Calculated properties

Na2TiO3 (C2/m)
functional: DFT-HSE06
formation energy: -2.5 eV atom⁻¹
experimental value: Na2TiO3 (phase not stated): formation enthalpy -1576.1 kJ/mol (298 K)

rhombohedral barium cyanamide
functional: r2SCAN+rVV10
formation energy: -0.9 eV atom⁻¹
experimental value: BaCN2 (phase not stated): formation enthalpy -63.6 kcal/mol (298 K)

SnBr2 (tin(II) bromide) (Pnna, orthorhombic)
functional: r2SCAN+rVV10
formation energy: -0.7 eV atom⁻¹
experimental value: SnBr2 (Pnma): formation enthalpy -63.6 kcal/mol (single crystal, 298 K)

Mg1 Pb1 S2 (R-3m, rhombohedral)
functional: DFT-r2SCAN
formation energy: -1.1 eV atom⁻¹

Pd1 V2 (P4/nmm, tetragonal)
functional: DFT-r2SCAN
formation energy: -0.2 eV atom⁻¹

ferroelectric lithium tantalate
functional: DFT-HSE06
formation energy: -2.8 eV atom⁻¹
experimental value: formation enthalpy -1419.2 kJ/mol (hexagonal, 298 K)

RaW3P3 (P63/m)
functional: DFT-r2SCAN
formation energy: -0.4 eV atom⁻¹

As1 Co1 Pd1 (P4/nmm, tetragonal)
functional: DFT-r2SCAN
formation energy: -0.3 eV atom⁻¹

K1 Mo1 N1 O2 (P4mm, tetragonal)
functional: DFT-r2SCAN
formation energy: -1.6 eV atom⁻¹

BaH2 (barium hydride) (P63/mmc, hexagonal)
functional: HSE06+D3
formation energy: -0.5 eV atom⁻¹
experimental value: BaH2 (Pnma): formation enthalpy -41 kcal/mol, or -0.593 eV/atom (298 K)

Au1 Br1 I3 Sb1 (P21, monoclinic)
functional: DFT-r2SCAN
formation energy: -0.3 eV atom⁻¹

Cl1 F3 Ge2 (P-3m1, trigonal)
functional: r2SCAN+rVV10
formation energy: -1.8 eV atom⁻¹

Bi1 Po1 Sn1 (P4/nmm, tetragonal)
functional: DFT-r2SCAN
formation energy: 0.0 eV atom⁻¹

Cl1 F1 H1 K1 (Ima2, orthorhombic)
functional: DFT-r2SCAN
formation energy: -1.9 eV atom⁻¹

Li5Zn2P3 (P3m1)
functional: DFT-r2SCAN
formation energy: -0.7 eV atom⁻¹

Ruddlesden-Popper cesium tetrachlorocadmate
functional: r2SCAN+rVV10
formation energy: -2.0 eV atom⁻¹
experimental value: formation enthalpy -1.963 eV/atom (powder, 298.1 K, solution calorimetry)

K2LiGaBi2 (Ibam)
functional: r2SCAN+rVV10
formation energy: -0.5 eV atom⁻¹

Sn4As3I (Pm-3m)
functional: r2SCAN+rVV10
formation energy: 0.1 eV atom⁻¹

Nb1 O5 V1 (Cmcm, orthorhombic)
functional: r2SCAN+rVV10
formation energy: -2.6 eV atom⁻¹

Ba1 N1 Pd1 (P42/mmc, tetragonal)
functional: DFT-r2SCAN
formation energy: -0.5 eV atom⁻¹

Br1 Rh1 Te1 (P42/mmc, tetragonal)
functional: DFT-r2SCAN
formation energy: -0.5 eV atom⁻¹

LiBaF3 (Pm-3m)
functional: DFT-HSE06
formation energy: -3.6 eV atom⁻¹

Au3 Rb2 (Immm, orthorhombic)
functional: r2SCAN+rVV10
formation energy: -0.3 eV atom⁻¹

MgIn2Se4 (magnesium indium selenide) (R-3m, rhombohedral)
functional: DFT-HSE06
formation energy: -0.9 eV atom⁻¹